Calculated properties

PBEsol run on CaO2 (Pna21), -1% biaxial strain in the (001) plane (remark: without LO-TO splitting) finished: top zone-centre optical mode = 885 cm⁻¹
HISS+SOC run on Na2LiGaI4 (I4/mmm, No. 139) finished: cell volume per atom = 33.0 Å³/atom
HSE06 run on Sc3Sb2S (P-3m1) finished: theoretical bandgap = 0.00 eV
PBEsol run on CuBiTiS4 (Imma) (remark: without LO-TO splitting) finished: top zone-centre optical mode = 344 cm⁻¹
EV93 run on LiGaS2 (I-42d) finished: electron band mass = 0.50 m₀
vdW-DF2 run on YLuO2H2 (P-4m2, No. 115) finished: theoretical smallest valence-to-conduction band gap at the same k-point = 4.035 eV
PBEsol run on delafossite CuGaO2 (R-3m) (remark: doubtful) finished: c-axis lattice thermal conductivity at 300 K = 43.90 W/m-K
rev-vdW-DF2 run on Fe2Co3Ge (P-3m1, No. 164), -3% axial strain along [0001] at fixed cross-section finished: density of states within about 0.2 eV of the Fermi energy = 0.942 states/eV per atom, spin polarisation in the vicinity of the Fermi level = -60.41 %, largest single-site spin moment (m_max) = 2.716 Bohr magnetons
r2SCAN run on SrSb2SnO6 (R3, No. 146), +1.5% axial strain in the [0001] direction (remark: doubtful; without LO-TO splitting) finished: top zone-centre optical mode = 707 cm⁻¹
PET-OMat-S (machine-learned potential) run on SnGe2Si7 (R3m) finished: compression modulus = 71 GPa
PET-MAD-S 1.6 (machine-learned potential) run on W5GeSi4 (P4/mmm) finished: modulus of rigidity (Hill average) = 78.82 GPa, Hill Young's modulus E_H = 212.5 GPa, c11 = 279.8 GPa, c12 = 198.1 GPa, c13 = 215.8 GPa, c33 = 275.5 GPa
PBEsol run on Sc2SbTe (R-3m, No. 166) finished: Debye temperature from elastic constants = 295.6 K
PET-OMat-S (machine-learned potential) run on ZrNbAl4 (F-43m), +1% biaxial strain in the (001) plane finished: ΔE vs. the undeformed cell = 2.728 meV/atom, average in-plane stress (tensile positive) = 2.578 GPa
PBEsol run on CoMoN2 (P63/mmc) finished: cell volume per atom = 9.3 Å³/atom
HSE06 run on Ir4Ga3Ge (P4/mmm, No. 123) finished: formation enthalpy = -0.45 eV atom⁻¹
r2SCAN run on Cd2Sn2AsSb3 (C2, No. 5), +3% axial strain in the [100] direction finished: maximum distance from Sn to its first-shell neighbors = 2.844 Å, average strain perpendicular to the loading direction = -0.956 %
PBEsol run on Li2Sr2PSb (P-6m2, No. 187) finished: cell volume per atom = 24.5 Å³/atom
PBEsol run on HfCoP (P-6m2, No. 187) finished: c13 = 139.6 GPa, c33 = 223.3 GPa, c44 = 103.9 GPa, isotropic Poisson ratio (VRH) = 0.311, isotropic aggregate V_P = 5.464 km/s, S-wave velocity of the polycrystalline material = 2.862 km/s
r2SCAN run on Sr2YScPt4Zn2 (C222) finished: formation enthalpy = -0.95 eV atom⁻¹
optB86b-vdW run on SrBiBS4 (C2/m, No. 12) (remark: doubtful: it includes the strain energy of another functional's geometry) finished: formation enthalpy = -1.06 eV atom⁻¹
PBEsol+D3(BJ) run on HgZn3SeTe3 (R3m, No. 160) (remark: without LO-TO splitting) finished: top zone-centre optical mode = 241 cm⁻¹
LDA run on Ba2Ga2TaNbO10 (P-1), +2.4% biaxial strain in the (001) plane finished: theoretical smallest valence-to-conduction band gap at the same k-point = 3.132 eV
SevenNet-l3i5 (machine-learned potential) run on CsAgAlF6 (C2, No. 5) (remark: doubtful) finished: cell volume per atom = 19.4 Å³/atom; vs lab value: CsAgAlF6 (Pnma): volume = 15.37 Å³/atom (diffraction)
SevenNet-0 (machine-learned potential) run on NaCaInF6 (P3) finished: cell volume per atom = 12.2 Å³/atom
DSH run on CsRbNa2Se2 (P4mm, No. 99) finished: theoretical bandgap = 3.88 eV
r2SCAN+rVV10 run on rock-salt HgS (Fm-3m) (remark: without LO-TO splitting) finished: top zone-centre optical mode = 139 cm⁻¹; vs lab value: HgS (P3121): highest zone-centre phonon = 342 cm⁻¹ (Raman and infrared spectroscopy)
HSE06 run on CsRbS (R-3m, No. 166) finished: formation enthalpy = -1.07 eV atom⁻¹
DD-RSH-CAM run on K2CaIBr3 (Cm, No. 8) finished: theoretical smallest valence-to-conduction band gap at the same k-point = 6.181 eV
r2SCAN+SOC run on AgCu2Ti (I-4m2) finished: theoretical bandgap = 0.00 eV
HSE06+BSE run on rutile HfO2 (P42/mnm), +2% biaxial strain in the (001) plane finished: ground-state direct-exciton binding energy = 0.425 eV, refractive index at λ = 589 nm from the Bethe–Salpeter equation = 2.153; vs lab value: unstrained HfO2 (phase not stated): refractive index = 2.08 (at 600 nm, 298 K)
PET-MAD-S 1.6 (machine-learned potential) run on AgAlSe2O8 (C2/m, No. 12) finished: lowest optical phonon frequency at Γ (imaginary shown as negative) = 48.78 cm⁻¹
PBEsol run on Ru3Rh (Pm-3m, No. 221) finished: formation enthalpy = 0.07 eV atom⁻¹